At the r²SCAN level, Li2MoSe4 in Fd-3m shows a volume of 23.4 Å³/atom. At the PET-OMAD-S (machine-learned potential) level, khatyrkite (Al2Cu) (-1.5% uniaxial strain along [100]) shows a volume of 14.4 Å³/atom. Measurements on unstrained Al2Cu (I4/mcm) find a volume of 14.96 Å³/atom (diffraction). At the PET-OMat-S+D3(BJ) (machine-learned potential) level, rubidium calcium magnesium antimonide (Rb2CaMgSb2) in P-4m2 shows a volume of 36.0 Å³/atom. According to HSE06, magnesium cadmium mercury selenide (Mg3Cd2HgSe6) in P3m1 has a volume of 27.7 Å³/atom. At the r²SCAN level, ytterbium zinc phosphide (YbZn2P2) in P-3m1 shows a volume of 18.4 Å³/atom. In the lab, it shows a volume of 19.02 Å³/atom (diffraction). According to PBEsol, BaAlBO3F2 in P63/m (at 8 GPa) has a volume of 11.0 Å³/atom. Measurements on BaAlBO3F2 (P63/m) at ambient pressure find a volume of 12.12 Å³/atom (diffraction). According to HSE06, Al2Te3 in Imm2 has a volume of 32.5 Å³/atom. According to r²SCAN, BaCaSr2Zn2Bi4 in Cm (+1.5% biaxial strain in the (001) plane) has a volume of 34.5 Å³/atom. At the PET-MAD-S 1.6 (machine-learned potential) level, V5AgC2 in Immm shows a volume of 11.7 Å³/atom. According to PET-MAD-S 1.6+D3(BJ) (machine-learned potential), La2S2HF in Ama2 has a volume of 18.6 Å³/atom. At the MACE-MPA-0 (machine-learned potential) level, titanium sulfide (Ti3S5) in C2/c shows a volume of 18.2 Å³/atom. At the MACE-MPA-0 (machine-learned potential) level, HfGe7N8O4 in Imm2 shows a volume of 13.8 Å³/atom.